{"compound": "monoclinic GeSi₂N₄", "space_group": "Pm", "system": "uniaxial strain ε = +0.8% along [001]", "method": "HSE06@PBE", "calculated Eg [eV]": 5.2}
{"compound": "tetragonal MnNb₂O₆ (manganese niobate)", "space_group": "P4₂/mnm", "method": "LDA+U", "magnetization M [μ_B/atom]": 0.6}
{"compound": "La4InSnPb4", "space_group": "P4/m", "method": "SevenNet-0 (machine-learned potential)", "remark": "doubtful: the cell is unstable against strain in DFT", "second-order elastic constant C11 [GPa]": 1.59, "second-order elastic constant C12 [GPa]": 96.91, "second-order elastic constant C13 [GPa]": 45.78, "second-order elastic constant C33 [GPa]": 71.92, "second-order elastic constant C44 [GPa]": 17.60}
{"compound": "orthorhombic intermetallic Co₂FeAl", "space_group": "Cmmm", "method": "PBEsol", "maximum local spin moment [Bohr magnetons]": 2.710, "ΔE (vs. Cmcm phase) [meV/atom]": 13.15, "measured": "CoFe0.5Al0.5 (Pm-3m): ordered moment = 2.68 μB (film, 10 nm, for Fe, 300 K, XMCD sum rules)"}
{"compound": "hexagonal intermetallic KNi₂In₉", "space_group": "P6/mmm", "system": "biaxially strained by -2% in the (112̄0) plane", "method": "PBE", "density of electronic states g(E) within roughly 0.4 eV on either side of the Fermi level [states/eV per atom]": 0.347}
{"compound": "orthorhombic Mg₃CdN₂I₂", "space_group": "Cmm2", "system": "uniaxial strain ε = +1.6% along [010]", "method": "HSE06@PBE", "remark": "doubtful: the step to a band edge, which was taken from another method's bands, may not hold here", "calculated Eg [eV]": 1.6}
{"compound": "AgCuPdSn", "space_group": "F-43m", "method": "PET-OMat-S (machine-learned potential)", "softest optical mode frequency at q = 0 (negative if unstable) [cm-1]": 102.2}
{"compound": "HfPtS4", "space_group": "P2/m", "system": "+2% uniaxial strain along [100]", "method": "PBE+D3(BJ)", "longest Pt–neighbour distance in the first coordination sphere [angstrom]": 2.439, "mean transverse strain ε_trans [%]": -0.204}